PET-OMat-S (machine-learned potential) run on MnFeNi₆ (P4/mmm, tetragonal) finished: E_form = -0.11 eV/atom
PBE+D3(BJ) run on P₂Te₃ (Pnma, orthorhombic), -1% isotropic strain within the (100) plane finished: longest center-to-vertex distance in the Te coordination polyhedron = 3.028 Å, lattice strain perpendicular to the (100) planes = 0.675 %
GGA-PBE run on Au₂Zn (Fd-3m, cubic) finished: volume = 19.4 Å³/atom
LDA run on Os (P6₃/mmc, hexagonal), +2% uniaxial strain parallel to [11-20] finished: calculated energy band gap = 0.00 eV [measured: unstrained Os (P63/mmc): band gap 0 eV (a metal, no gap)]
PBE+D3(BJ) run on NbWSe₂Te₂ (P3m1, trigonal) finished: calculated energy band gap = 0.00 eV
GGA-PBEsol run on ordered MgSe₀.₄Te₀.₆ (Cm, monoclinic) (remark: doubtful) finished: hole eff. mass (directional harmonic avg.) = 0.469 m_e
HSE06@PBE run on ZrSe₂ (Pca2₁, orthorhombic), pressure: 7.5 GPa finished: calculated minimum direct band gap = 1.683 eV [measured: ZrSe2 (P-3m1) at ambient pressure: smallest direct gap 1.61 eV]
GGA-PBE run on ordered CuIn₀.₅Ga₀.₅O₂ (P-3m1, trigonal), -1.2% isotropic strain within the (0001) plane (remark: without LO-TO splitting) finished: top zone-centre optical mode = 695 cm⁻¹
WC run on rhombohedral perovskite CsGeCl₃, +1.5% biaxial strain parallel to (0001), zero out-of-plane strain finished: strain-induced change in total energy = 0.246 meV atom⁻¹, average in-plane stress (tensile positive) = 0.424 GPa
GGA-PBEsol run on Mg₃Al₂SnO₈ (Cm, monoclinic) finished: calculated energy band gap = 2.87 eV
rev-vdW-DF2 run on BeHg₂SiC₂ (P-6m2, hexagonal) finished: DOS within ~0.2 eV of EF = 0.360 states/eV per atom
GFN1-xTB (tight binding) run on ordered In₀.₄Ga₀.₆P (R3m, rhombohedral), pressure: 6 GPa finished: volume = 22.1 Å³/atom
GGA-PBEsol run on Y2CdSe4 (P3m1) finished: hole eff. mass (directional harmonic avg.) = 1.562 m_e
PET-OMAD-S (machine-learned potential) run on La₂PtCdGe₂ (P-6m2, hexagonal) finished: c44 = 36.48 GPa
GGA-PBE run on ordered Hf₀.₂₅Ti₀.₂₅Zr₀.₅O₂ (P-42m, tetragonal) finished: volume = 11.0 Å³/atom
GGA-PBE run on Gd₂O₂Se (P-3m1, trigonal), -2.4% uniaxial strain parallel to [0001] finished: calculated energy band gap = 1.51 eV [measured: unstrained Gd2O2Se (P-3m1): band gap 3.6 eV (powder)]
SCAN run on HfSi₃O₈ (C2/m, monoclinic), keeping the GeSi₃O₈ lattice finished: calculated minimum direct band gap = 4.245 eV
r²SCAN run on Cu₄InBi (P-6m2, hexagonal) finished: DOS within ~0.2 eV of EF = 0.300 states/eV per atom
r²SCAN run on Cr₄C₃N (Pm-3m, cubic) (remark: not the ground state) finished: magnetic moment = 1.02 μ_B/atom
GGA-PBE run on ordered GaTe₀.₂₅Se₀.₂₅S₀.₅ (Fmm2, orthorhombic) (remark: doubtful: the gap is so narrow that the bands may be crossed or inverted) finished: calculated energy band gap = 0.08 eV
GFN1-xTB (tight binding) run on WMoS4 (P-6m2), +3.6% uniaxial strain along [0001], other dimensions held (remark: doubtful: it relaxed to a cell whose proportions differ from the given one's by over 8%) finished: strain-induced change in total energy = 4.757 meV atom⁻¹, uniaxial stress σ (positive in tension) = 2.176 GPa
GGA-PBE run on Fe₄O₃F₅ (Amm2, orthorhombic), -2.25% uniaxial strain parallel to [010] finished: longest center-to-vertex distance in the F coordination polyhedron = 2.180 Å, avg. transverse strain εT = 0.497 %
GGA-PBE run on SrCoOS (Pmmm, orthorhombic) finished: ρ = 4.383 g cm⁻³, average nearest-neighbor distance = 2.251 Å, unit-cell parameter a = 3.879 Å, lattice parameter b = 4.172 Å, unit-cell edge length c = 4.556 Å, ⟨d⟩ from the Co site to its 2 NNs = 1.939 Å
GGA-PBE run on Ti₂V₂Si₃Pd (Pm, monoclinic) finished: ⟨d⟩ from the Pd site to its 9 NNs = 2.613 Å